DFT results

Compound  Symmetry  System  Functional  Result  measured
alpha-CsSnI3  Pm-3m  +0.8% uniaxial strain along [001]  r²SCAN+SOC  V/N 49.0 Å³/atom  unstrained CsSnI3 (Pnma): volume 43.59 Å³/atom (300 K, diffraction)
trigonal ordered HgS$_{0.5}$Te$_{0.5}$  P3m1  -  AM05  formation energy from the elements -0.17 eV per atom  -
trigonal ordered Cd$_{0.5}$Zn$_{0.5}$O  P3m1  -2% biaxial strain in the (0001) plane  GGA-PBEsol  lattice strain perpendicular to the (0001) planes 1.892 %  -
monoclinic MoSTe  Cm  +1.5% uniaxial strain along [001]  PBE0@PBE  computed band gap 1.64 eV  -